CaY2Te4 in P2/m | r²SCAN+rVV10 | calculated band gap 0.9 eV
Li3Fe5Cr10O24 in Cm | r²SCAN+U | calculated band gap 1.7 eV
CaHf(BO3)2 in R-3 | PBE0 | calculated band gap 7.8 eV
monoclinic SrBiO3 | DD-RSH-CAM with spin-orbit coupling | calculated band gap 1.4 eV
cadmium silicon diphosphide in I-42d | r2SCAN | calculated band gap 1.6 eV [observed: band gap = 2.2 eV (chalcopyrite, 298 K)]
YRuO3 in Pnma | HSE06 | calculated band gap 1.8 eV [observed: band gap = 0.07 eV (temperature dependence of resistivity)]
BiZrO4 in P-1 | r²SCANh | calculated band gap 2.3 eV
4H-BaSrMn2O6 | r²SCAN+U | calculated band gap 2.3 eV
CuGeAsTe in Pca21 | HSE06 | calculated band gap 0.4 eV
Li3BiS3 in R-3 | HSE06 | calculated band gap 3.2 eV
La3FeO6 in Cmc21 | HSE06 | calculated band gap 4.3 eV
cadmium tellurate in Pbcn | r2SCAN | calculated band gap 1.7 eV
ordered Mg0.5Cd0.5Te in P-4m2 | G0W0 with spin-orbit coupling | calculated band gap 2.6 eV
Cd2ZnTe3 in Cc | G0W0 with spin-orbit coupling | calculated band gap 1.7 eV
ordered AlAs0.5P0.5 in P-4m2 | HSE06 | calculated band gap 1.9 eV
ordered Hf0.5Zr0.5Ir in Cmcm | r2SCAN | calculated band gap 0.0 eV
CuCd2GaTe4 in I-4 | HSE06 | calculated band gap 1.3 eV
Zr2As3Se in P4mm | PBEsol | calculated band gap 0.0 eV
Lu2UO6 in P321 | HSE06 | calculated band gap 3.8 eV
scheelite-type scandium orthovanadate | DD-r²SCANH | calculated band gap 4.4 eV [observed: ScVO4 (I41/amd): optical gap = 3.49 eV (77 K, lowest band of the luminescence excitation spectrum)]
In2Te2S in Cc | HSE06 | calculated band gap 2.0 eV
Sc6AsS3 in C2/m | r2SCAN | calculated band gap 0.0 eV
BaIn2O4 in P63 | r²SCANh | calculated band gap 2.9 eV [observed: BaIn2O4 (monoclinic, P21/c): band gap = 2.8 eV (powder, diffuse reflectance)]
cubic perovskite barium metastannate | HSE06 | calculated band gap 2.6 eV [observed: band gap = 2.99 eV (cubic perovskite, single crystal, 298 K, indirect, melt-grown, undoped, optical absorption)]